[GGA-PBE] Be2RuPt (P4/mmm), external pressure of 8 GPa (remark: doubtful; without LO-TO splitting): ω_max(Γ) = 970 cm⁻¹
[LDA] VCoSi (F-43m) (remark: without LO-TO splitting): ω_max(Γ) = 384 cm⁻¹
[LDA] Au4InBi (R3), -3% [0001] uniaxial strain (remark: without LO-TO splitting): ω_max(Γ) = 225 cm⁻¹
[PET-OMat-S (machine-learned potential)] Ta3NbAl8 (P3m1) (remark: without LO-TO splitting): ω_max(Γ) = 547 cm⁻¹
[MACE-MPA-0 (machine-learned potential)] L12 TiPt3 (Pm-3m), +1.2% biaxial strain in the (001) plane (remark: without LO-TO splitting): ω_max(Γ) = 180 cm⁻¹
[GGA-PBEsol] Al2NP (P-4m2) (remark: without LO-TO splitting): ω_max(Γ) = 533 cm⁻¹
[PET-OMAD-S (machine-learned potential)] AgZnH2 (P4/mmm) (remark: without LO-TO splitting): ω_max(Γ) = 1783 cm⁻¹
[r²SCAN] hcp copper, +2.4% isotropic strain within the (11-20) plane (remark: without LO-TO splitting): ω_max(Γ) = 232 cm⁻¹
[SevenNet-l3i5 (machine-learned potential)] CaCdGeP2 (P6_3mc), +1% [11-20] uniaxial strain (remark: without LO-TO splitting): ω_max(Γ) = 265 cm⁻¹
[optB86b-vdW] galena (PbS) (Fm-3m), +1.2% shear strain between [001] and [110] (remark: without LO-TO splitting): ω_max(Γ) = 85 cm⁻¹; vs experiment: unstrained PbS (Fm-3m): highest zone-centre phonon 65 cm⁻¹ (at 300 K)
[MACE-MPA-0 (machine-learned potential)] delta-tungsten mononitride (P-6m2) (remark: without LO-TO splitting): ω_max(Γ) = 578 cm⁻¹
[GFN1-xTB (tight binding)] W2S3Se (Pmm2), +2% uniaxial strain along [001] (remark: without LO-TO splitting): ω_max(Γ) = 439 cm⁻¹
[GGA-PBEsol] Zn5S3Se2 (R3m), external pressure of 1 GPa (remark: without LO-TO splitting): ω_max(Γ) = 338 cm⁻¹
[GGA-PBEsol] Zn2STe (P-4m2) (remark: without LO-TO splitting): ω_max(Γ) = 266 cm⁻¹
[PET-OMat-S (machine-learned potential)] TiAu2 (I4/mmm) (remark: without LO-TO splitting): ω_max(Γ) = 204 cm⁻¹
[LDA] InGa3As4 (Amm2), +4.5% isotropic strain within the (001) plane (remark: without LO-TO splitting): ω_max(Γ) = 244 cm⁻¹